Calculated properties

MACE-MPA-0 (machine-learned potential) predicts that Sn3N4 (P31c, no. 159) (remark: without LO-TO splitting) has a highest-frequency Γ mode without LO–TO splitting of 698 cm⁻¹.
PET-OMat-S (machine-learned potential) gives zinc-blende MnN (+2% biaxial strain in the (110) plane, other dimensions held) (remark: without LO-TO splitting) a highest-frequency Γ mode without LO–TO splitting of 531 cm⁻¹.
PET-OMAD-S (machine-learned potential) predicts that Ga6AsSb5 (Cm, no. 8) (remark: without LO-TO splitting) has a highest-frequency Γ mode without LO–TO splitting of 234 cm⁻¹.
SevenNet-0 (machine-learned potential) gives Co2Pd3Ni3Ge8 (Pm, no. 6) (remark: without LO-TO splitting) a highest-frequency Γ mode without LO–TO splitting of 269 cm⁻¹.
RPBE predicts that In2PAs (P-4m2, no. 115) (remark: without LO-TO splitting) has a highest-frequency Γ mode without LO–TO splitting of 268 cm⁻¹.
PET-OMat-S (machine-learned potential) predicts that SrTiO2Se (Pmm2, no. 25) (at 5 GPa) (remark: without LO-TO splitting) has a highest-frequency Γ mode without LO–TO splitting of 748 cm⁻¹.
DFT-LDA predicts that YScN2 (P4/mmm, no. 123) (remark: without LO-TO splitting) has a highest-frequency Γ mode without LO–TO splitting of 537 cm⁻¹.
GGA-PBE gives RbKSn2O3 (R-3m) (+1% biaxial strain in the (0001) plane) (remark: without LO-TO splitting) a highest-frequency Γ mode without LO–TO splitting of 599 cm⁻¹.
PET-OMat-S (machine-learned potential) predicts that alpha-GeTe (R3m, no. 160) (-1% biaxial strain in the (0001) plane) (remark: without LO-TO splitting) has a highest-frequency Γ mode without LO–TO splitting of 153 cm⁻¹. In the lab, unstrained GeTe (rhombohedral ferroelectric, R3m) shows a highest zone-centre phonon of 127 cm⁻¹ (Raman scattering).
DFT-LDA predicts that a nanosheet of C (-1.5% uniaxial strain along a shortest lattice vector) (remark: without LO-TO splitting) has a highest-frequency Γ mode without LO–TO splitting of 1641 cm⁻¹.
GGA-PBEsol predicts that SnC (P63mc) (remark: without LO-TO splitting) has a highest-frequency Γ mode without LO–TO splitting of 647 cm⁻¹.
GGA-PBEsol gives AlN (Fm-3m) (-1% biaxial strain in the (001) plane) (remark: without LO-TO splitting) a highest-frequency Γ mode without LO–TO splitting of 517 cm⁻¹. When AlN (F-43m) is measured, the highest zone-centre phonon is 646 cm⁻¹ (film, infrared spectroscopic ellipsometry).
r²SCAN gives B2 RuGa (Pm-3m, no. 221) (remark: without LO-TO splitting) a highest-frequency Γ mode without LO–TO splitting of 219 cm⁻¹.
vdW-DF-cx gives ScIn2AlN4 (Cmmm, no. 65) (remark: without LO-TO splitting) a highest-frequency Γ mode without LO–TO splitting of 640 cm⁻¹.
revPBE gives a nanosheet of VS2 (+3% uniaxial strain in its plane, at right angles to a shortest lattice vector, other dimensions held) (remark: without LO-TO splitting) a highest-frequency Γ mode without LO–TO splitting of 403 cm⁻¹.
GFN1-xTB (tight binding) gives Ga4As3Bi (Pmm2, no. 25) (remark: without LO-TO splitting) a highest-frequency Γ mode without LO–TO splitting of 202 cm⁻¹.
DFT-LDA predicts that PbOS (P4/nmm, no. 129) (remark: without LO-TO splitting) has a highest-frequency Γ mode without LO–TO splitting of 536 cm⁻¹.
GGA-PBEsol predicts that CaMg2Sb2 (P-3m1) (-1.5% biaxial strain in the (0001) plane) (remark: without LO-TO splitting) has a highest-frequency Γ mode without LO–TO splitting of 251 cm⁻¹.
GGA-PBE predicts that NbBi (I41md) (+1.6% biaxial strain in the (001) plane) (remark: without LO-TO splitting) has a highest-frequency Γ mode without LO–TO splitting of 193 cm⁻¹.
GGA-PBE gives MgZnO2 (Pmn21, no. 31) (-0.8% biaxial strain in the (001) plane) (remark: without LO-TO splitting) a highest-frequency Γ mode without LO–TO splitting of 539 cm⁻¹.
GGA-PBEsol predicts that SiGe (P3m1, no. 156) (+2% uniaxial strain along [0001]) (remark: without LO-TO splitting) has a highest-frequency Γ mode without LO–TO splitting of 472 cm⁻¹. As measured, Si0.5Ge0.5 (diamond-type random alloy, Fd-3m) has a highest zone-centre phonon of 490 cm⁻¹ (film, 300 K, Raman scattering).
DFT-LDA predicts that OsPb (P213) (remark: without LO-TO splitting) has a highest-frequency Γ mode without LO–TO splitting of 179 cm⁻¹.
PET-OMAD-S (machine-learned potential) gives a nanosheet of CuSnO2 (+0.8% biaxial strain in its plane) (remark: without LO-TO splitting) a highest-frequency Γ mode without LO–TO splitting of 538 cm⁻¹.
Stillinger-Weber (force field) gives Hg5S4Te (I-4m2, no. 119) (remark: without LO-TO splitting) a highest-frequency Γ mode without LO–TO splitting of 345 cm⁻¹.
GFN1-xTB (tight binding) gives ZB GaAs (+3% uniaxial strain along [110]) (remark: without LO-TO splitting) a highest-frequency Γ mode without LO–TO splitting of 214 cm⁻¹. When unstrained GaAs (F-43m) is measured, the highest zone-centre phonon is 269 cm⁻¹ (far-infrared ellipsometry).
DFT-LDA gives VFeSb (F-43m) (remark: without LO-TO splitting) a highest-frequency Γ mode without LO–TO splitting of 291 cm⁻¹.
GGA-PBE gives osbornite (TiN) (remark: without LO-TO splitting) a highest-frequency Γ mode without LO–TO splitting of 507 cm⁻¹.
SevenNet-0 (machine-learned potential) predicts that Mn2PI (R-3m, no. 166) (remark: not the ground state; doubtful: it relaxed to a cell whose proportions differ from the given one's by over 8%; without LO-TO splitting) has a highest-frequency Γ mode without LO–TO splitting of 297 cm⁻¹.
GGA-PBEsol predicts that PbSi7C8 (P3m1) (at 10 GPa) (remark: without LO-TO splitting) has a highest-frequency Γ mode without LO–TO splitting of 977 cm⁻¹.
GGA-PBE predicts that double perovskite Ba2YBiO6 (Fm-3m) (remark: without LO-TO splitting) has a highest-frequency Γ mode without LO–TO splitting of 680 cm⁻¹.
PBE+D3(BJ) gives Al4TeSeS2 (P3m1, no. 156) (remark: without LO-TO splitting) a highest-frequency Γ mode without LO–TO splitting of 468 cm⁻¹.
AM05 gives ZrPtGe (F-43m, no. 216) (remark: without LO-TO splitting) a highest-frequency Γ mode without LO–TO splitting of 218 cm⁻¹.